First-principles data

IMoS [P21/m]
functional: r²SCAN
maximum atomic magnetic moment μ_max: 0.85 μ_B
μ_0M_s: 0.00 T
E(lowest non-FM order) − E(FM): -228 meV per magnetic atom

iron oxide (Fe2O3) [Cmc21]
functional: r²SCAN+U
maximum atomic magnetic moment μ_max: 3.87 μ_B
μ_0M_s: 0.00 T
E(lowest non-FM order) − E(FM): -232 meV per magnetic atom
measured: Fe2O3 (maghemite (γ)): saturation magnetisation = 0.54 T (298 K); Fe2O3 (α, corundum, R-3c): ordered moment = 5 μB (for Fe)

intermetallic CaHgPb [P63mc]
functional: r²SCAN
V/N: 28 Å3/atom
measured: CaHgPb (P63/mmc): volume = 25.62 Å³/atom (diffraction)

Nb4CP3 [P63/mmc]
functional: r²SCAN
modulus of rigidity: 139 GPa
E: 341 GPa